Calculated properties

- ordered Cd₀.₇₅Zn₀.₂₅S₀.₅Te₀.₅ in P3m1, at p = 4.5 GPa: HSE06 volume per atom 26.6 A^3/atom
- Al₂ZnGeO₆ in P3̄m1: LDA (VWN) computed energy gap 0.00 eV
- SrWO₄ (strontium tungsten oxide) in P2/c: LDA volume per atom 13.2 A^3/atom
- MoVNb₂ in F4̄3m: r2SCAN volume per atom 16.1 A^3/atom
- PbHgS₂ in P4̄m2, at p = 2 GPa: r2SCAN volume per atom 29.4 A^3/atom
- ZnCaSrTe₃ in Cmcm: r2SCAN static εr 13.2
- BaS₃ (barium trisulfide) in Aea2, uniaxially strained by +1.2% along [010]: r2SCAN volume per atom 28.6 A^3/atom; vs experiment: unstrained BaS3 (P21212): volume = 24.16 Å³/atom (diffraction)
- TiNiGa in P-62m: HSE06 DOS within ~0.4 eV of EF 0.380 states/eV per atom
- double perovskite WFeBa₂O₆ in Fm3̄m: PET-OMat-S (machine-learned potential) (remark: without LO-TO splitting) maximum zone-center phonon frequency (no LO-TO splitting) 763 cm^-1
- ordered Hf₀.₅Zr₀.₅TiSi in Cm: r2SCAN bulk resistivity at room temperature 27.5 μΩ cm
- SrTa₂O₆ (strontium metatantalate) in P3̄1m: r2SCAN ΔE relative to P4/mmm 12.20 meV atom⁻¹
- InLuB₂O₆ in R3̄, with the lattice vectors of LuGaB₂O₆: WC computed energy gap 4.47 eV
- Ta₂SiC in P6₃/mmc: revTPSS volume per atom 13.6 A^3/atom
- Cr₂WV in Fm3̄m: PBEsol ΔEf -0.06 eV per atom
- InP in P42/mnm: HSE06 computed energy gap 1.51 eV; vs experiment: InP (phase not stated): band gap = 1.34 eV (ion-implanted)
- KScTi2O6 in Imm2: AM05 computed minimum direct energy gap 2.369 eV
- AgV₃ in Cmmm: PBEsol compression modulus 175 GPa
- NaBaTa2O6 in P4/mmm: HSE06 volume per atom 13.0 A^3/atom
- In2Ga3As4P in Cm: r2SCAN directional harmonic mean hole mass ⟨1/mh*⟩⁻¹ 0.104 m_0, frequency of the highest optical mode at Γ in the computed cell 347.1 cm^-1, Ga₅As₄P–In₅As₄P mixing energy (Imm2 endmembers as reference) 19.30 meV atom⁻¹
- Na2Mg2PSb in P4mm: PBEsol (remark: doubtful) static εr 19.1
- Ga₄Ba₃O₉ in R3̄m: SCAN+rVV10 (remark: doubtful) directional harmonic mean hole mass ⟨1/mh*⟩⁻¹ 1.512 m_0
- MnCuSb in P4/nmm: PBEsol computed energy gap 0.00 eV; vs experiment: MnCuSb (F-43m): band gap = 0 eV (a metal, no gap)
- CaO2 in Immm, -0.75% biaxial strain in the (100) plane: PBEsol wavenumber of the lowest-lying optical phonon at the Brillouin zone centre (negative if imaginary) 220.8 cm^-1, average κL at 300 K 12.64 W/(m K), isotropic average of the lattice thermal conductivity tensor at 300 K in the absence of isotopic disorder 12.75 W/(m K)
- PdSrH₆ in R3̄m, uniaxially strained by -0.75% along [0001]: revPBE0 computed minimum direct energy gap 4.234 eV